[DFT-HSE06] monoclinic LiLu3O5 [C2, monoclinic]: formation enthalpy = -3.34 eV atom⁻¹
[r²SCAN+D3] monoclinic MgF2·5H2O [C2/c, monoclinic]: formation enthalpy = -1.50 eV atom⁻¹
[r²SCAN+rVV10] monoclinic BaPdCl6 [C2/c, monoclinic]: density = 3.57 g/cm^3, E_coh per atom = 3.36 eV atom⁻¹
[r²SCAN+U] orthorhombic Sc2O3 [Fddd, orthorhombic], nonmagnetic calculation: formation enthalpy = -3.80 eV atom⁻¹ [measured: Sc2O3 (C-type, Ia-3): formation enthalpy -1906 kJ/mol]
[DFT-HSE06] tetragonal Pb2ZrTiO6 [P4mm, tetragonal]: net magnetization = 0.00 μ_B/atom
[r²SCAN0] LiPF6 [R-3]: net magnetization = 0.00 μ_B/atom
[DFT-r2SCAN] tetragonal Ti4RuB2As [I4/mcm, tetragonal]: formation enthalpy = -0.93 eV atom⁻¹
[HSEsol] orthorhombic LiAlS2 [Pmc2_1, orthorhombic]: mean atomic volume = 19.3 A^3/atom
[DFT-r2SCAN] tetragonal TlBaLaCuO5 [P4/nmm, tetragonal]: net magnetization = 0.00 μ_B/atom
[DFT-r2SCAN] hexagonal Zr2AuAl3 [P6_3/mmc, hexagonal]: net magnetization = 0.13 μ_B/atom
[DFT-r2SCAN] monoclinic LaSeS [C2/m, monoclinic]: mean atomic volume = 28.0 A^3/atom
[r²SCAN+U] CuCrCl4 [P4/mbm]: formation enthalpy = -0.85 eV atom⁻¹
[r²SCAN+rVV10] RbK3Pt2Te4 [Pmm2]: mean atomic volume = 32.5 A^3/atom
[DFT-r2SCAN] TlSr4BiCu2O10 [I4/mmm]: mean atomic volume = 13.8 A^3/atom
[DFT-r2SCAN] rhombohedral RbLa(CO3)2 [R-3m, rhombohedral]: density = 3.51 g/cm^3, E_coh per atom = 5.96 eV atom⁻¹
[the learned potential PET-MAD, at its own relaxed structure and not DFT's] Ba2HgC2 [I4/mmm]: MLIP-relaxed volume = 25.77 A^3/atom, formation energy from a machine learning potential at its own optimized geometries = 0.026 eV atom⁻¹, energy relative to competing phases from a machine-learning potential at its own optimized geometries = 347 meV/atom
[r²SCAN+U] CuMnF4 [P21]: mean atomic volume = 11.3 A^3/atom
[DFT-r2SCAN] trigonal CaZn2N2 [P-3m1, trigonal]: calculated minimum direct energy gap = 1.13 eV [measured: band gap 1.9 eV (crystalline CaZn2N2, powder, 300 K, optical absorption)]
[DFT (HSE06)] rock-salt CoO [Fm-3m, cubic]: energy gap Eg of the HSE06 starting point for one-shot GW = 3.49 eV
[r²SCAN, on the structure from r²SCAN+rVV10, of the electrons alone] orthorhombic Rb2Ag2SiS4 [Fddd, orthorhombic]: index of refraction computed with r²SCAN = 2.082, r²SCAN-calculated refractive index anisotropy Δn = 0.190
[r²SCAN+rVV10] orthorhombic Ca2Y2S5 [Amm2, orthorhombic]: density = 3.25 g/cm^3, formation energy ΔEcp relative to the most competing phases = 52 meV/atom, E_coh per atom = 5.57 eV atom⁻¹
[DFT-HSE06] rhombohedral K7As3 [R3m, rhombohedral]: calculated minimum direct energy gap = 0.36 eV, density = 2.38 g/cm^3, formation energy ΔEcp relative to the most competing phases = 36 meV/atom
[DFT-r2SCAN] tetragonal MnNi3N [P4/mmm, tetragonal]: density = 7.68 g/cm^3, formation energy ΔEcp relative to the most competing phases = 105 meV/atom, E_coh per atom = 4.53 eV atom⁻¹, total density of states (TDOS) at EF = 0.64 per eV per atom
[DFT-HSE06] tetragonal K2BaSnTe4 [I-42m, tetragonal]: calculated minimum direct energy gap = 1.57 eV
[DFT-HSE06] Ac2S3 [Ia-3], no spin: calculated bandgap energy = 3.82 eV
[DFT-r2SCAN] rhombohedral Mn2Ni4InSn [R-3m, rhombohedral]: site magnetic moment (max.) = 3.84 Bohr magnetons, spontaneous magnetization = 0.98 T, modulus of the electron spin polarization P(EF) = 36 %, energy change from FM to the most stable non-FM ordering = 73 meV per magnetic atom
[DFT-PBE] monoclinic Na2ZrSe3 [C2/m, monoclinic]: mean atomic volume = 24.5 A^3/atom [measured: volume 23.81 Å³/atom (diffraction)]
[G0W0 from r²SCAN] monoclinic LiAgAl2S4 [Pc, monoclinic], start: r²SCAN: minimum direct G0W0 band gap (r2SCAN starting point) = 4.69 eV, r2SCAN-based G0W0 direct–fundamental gap difference = 0.18 eV
[r²SCAN+U] TiVO4 [Cmmm]: density = 4.45 g/cm^3, formation energy ΔEcp relative to the most competing phases = 20 meV/atom
[r²SCAN+rVV10] orthorhombic La2InSe4Cl [Pmc2_1, orthorhombic]: density = 5.90 g/cm^3, formation energy ΔEcp relative to the most competing phases = 73 meV/atom, E_coh per atom = 4.76 eV atom⁻¹
[DFT-r2SCAN] monoclinic Fe9Si3O16 [C2, monoclinic]: density = 5.03 g/cm^3, formation energy ΔEcp relative to the most competing phases = 54 meV/atom, E_coh per atom = 5.56 eV atom⁻¹
[DFT-r2SCAN] tetragonal Ba3Nb5O10 [I4mm, tetragonal]: mean atomic volume = 14.3 A^3/atom